First-principles data

Cs2ZrI3Cl3 (space group R3m, #160) by r2SCAN+rVV10 => calculated band gap 2.34 eV
LiTaS3 (space group C2/m, #12) by r2SCAN meta-GGA => calculated band gap 1.06 eV
LiTlHgO3 (space group C2/m, #12) by HSE06 hybrid DFT => calculated band gap 0.85 eV
BaTaO2N (space group Ima2, #46) by HSE06 hybrid DFT => calculated band gap 2.26 eV; vs experimental value: BaTaO2N (cubic perovskite, Pm-3m): band gap 1.8 eV (powder, diffuse reflectance)
antiperovskite Li3OBr by HSE06 hybrid DFT => calculated band gap 5.89 eV
ThCuBiO (space group P4/nmm, #129) by HSE06 hybrid DFT => calculated band gap 0.00 eV
wulfenite (PbMoO4) (space group I41/a, #88) by r2SCAN+rVV10 => calculated band gap 2.86 eV
TiIrBi (space group F-43m, #216) by r2SCAN+rVV10 => calculated band gap 1.00 eV